At the PET-MAD-S 1.6 (machine-learned potential) level, AlIn5As6 (P31m) shows an average volume per atom of 27.4 Å³ per atom.

At the mBJ level, BeSiSb2 (Aem2) shows a calculated VBM–CBM gap of 0.57 eV.

According to GGA-PBEsol, Ba$_{2}$ScNbO$_{6}$ (Amm2, no. 38) (ε$_{biax}$ = -4.5% in the (010) plane, all other strains zero) has an elastic strain energy of 70.34 meV/atom and an avg. in-plane stress (+ = tension) of -19.92 GPa.

At the GGA-PBEsol level, 4BS (Pb$_{5}$SO$_{8}$) (ε$_{biax}$ = +2% in the (001) plane) (remark: without LO-TO splitting) shows a highest Γ-point phonon frequency of 1058 cm-1.

According to PET-OMat-S (machine-learned potential), WIr$_{4}$Ag$_{3}$ (I4/mmm, no. 139) has a shear modulus (VRH average) of 80.13 GPa, a modulus of elasticity (Hill average) of 211.7 GPa, an elastic stiffness constant C$_{11}$ of 291.1 GPa, an elastic stiffness constant C$_{12}$ of 159.1 GPa, an elastic stiffness constant C$_{13}$ of 155.4 GPa and an elastic stiffness constant C$_{33}$ of 254.3 GPa.

At the rev-vdW-DF2 level, SbOBr (P4/nmm) (+3% biaxial strain in the (001) plane) shows an average electron effective mass of 0.39 m0.

At the GGA-PBEsol level, Zr$_{4}$GaSi (I422, no. 97) shows a calculated VBM–CBM gap of 0.00 eV.

At the optB86b-vdW level, LaZnGe (P6$_{3}$/mmc, no. 194) shows a calculated VBM–CBM gap of 0.00 eV.

At the r2SCAN+D3(BJ) level, C$_{6}$H$_{2}$Cl$_{2}$O$_{4}$ (P2$_{1}$/c, no. 14) (under 3 GPa) shows an average volume per atom of 10.7 Å³ per atom. When C6H2Cl2O4 (P21/c) at ambient pressure is measured, the volume is 12.31 Å³/atom (100 K, diffraction).

According to GGA-PBEsol, Ti$_{6}$CoZn (I4/mmm, no. 139) has a calculated VBM–CBM gap of 0.00 eV.

At the GGA-PBEsol level, Fe$_{2}$Co$_{3}$Ni$_{4}$ (C2/m, no. 12) shows an average distance from the Ni site to its 12 nearest neighbors of 2.464 Å.

At the GGA-PBEsol level, Hf$_{2}$RhAu$_{3}$ (P4mm, no. 99) shows a reflectivity at 589 nm of 43.42 %, a refractive index at a wavelength of 589 nm of 3.768, an optical extinction coefficient at a wavelength of 589 nm of 1.976 and an optical extinction coefficient at a wavelength of 193 nm of 2.338.

At the GGA-PBEsol level, Nb$_{2}$MnFeIr$_{2}$Al$_{2}$ (P$\bar{4}$m2, no. 115) (ε$_{biax}$ = +1.5% in the (001) plane) shows a density of states N(E) averaged over approximately E$_{F}$ ± 0.2 eV of 0.297 states/eV per atom, a spin polarization ratio near the Fermi energy of 64.57 %, a largest atomic spin magnetic moment of 1.258 Bohr magnetons, an elastic strain energy of 6.120 meV/atom and an avg. in-plane stress (+ = tension) of 4.781 GPa.

At the r2SCAN+SOC level, ordered TiVSi$_{2}$As$_{1.5}$P$_{0.5}$ (I4mm, no. 107) shows an average volume per atom of 14.7 Å³ per atom.

At the AM05 level, CS14 (R-3m) shows a calculated VBM–CBM gap of 2.31 eV.

According to MACE-MPA-0 (machine-learned potential), NaVCoP$_{2}$ (I$\bar{4}$m2, no. 119) has an elastic stiffness constant C$_{44}$ of 40.27 GPa, a polycrystalline Poisson's ratio ν (Hill average) of 0.198, a v$_{L}$ (polycrystal) of 5.210 km/s, a speed of sound (shear waves, polycrystal) of 3.196 km/s and a Debye temperature from elastic wave velocities of 425.9 K.

At the r²SCAN level, CaGe$_{2}$O$_{5}$ (P$\bar{1}$, no. 2) shows an average volume per atom of 11.4 Å³ per atom. As measured, it has a volume of 11.35 Å³/atom (diffraction).

At the r²SCAN level, BeCu$_{2}$SiS$_{4}$ (Aem2, no. 39) (remark: doubtful) shows a direction-averaged hole mass m$_{h}$ (harmonic mean) of 1.125 m0.

According to DSH, YCl$_{3}$ (Pmmn, no. 59) has a strong-absorption onset (α = 10 μm⁻¹) of 7.641 eV, a reflectivity at 589 nm of 6.916 %, a refractive index at a wavelength of 589 nm of 1.714, an optical extinction coefficient at a wavelength of 589 nm of 0.000, a refractive index at a wavelength of 193 nm of 1.941 and an optical extinction coefficient at a wavelength of 193 nm of 0.000.

According to GGA-PBEsol, InAl$_{2}$BP$_{4}$ (Cm, no. 8) has an average volume per atom of 19.1 Å³ per atom.

According to GGA-PBEsol, Co3Al4 (I4/mmm) (+1.5% biaxial strain in the (001) plane) has an avg. in-plane stress (+ = tension) of 2.875 GPa.

At the rev-vdW-DF2 level, zinc-blende CdSe (F-43m) shows an average volume per atom of 29.1 Å³ per atom. In the lab, CdSe (P63mc) shows a volume of 28.05 Å³/atom (diffraction).

According to PET-OMat-S (machine-learned potential), Ni4BGe (P4/mmm) has a wavenumber of the lowest-lying optical phonon at the Brillouin zone centre (negative if imaginary) of 119.0 cm-1.

At the r2SCAN+rVV10 level, IrCo6Ni5 (Cmmm) shows a calculated VBM–CBM gap of 0.00 eV.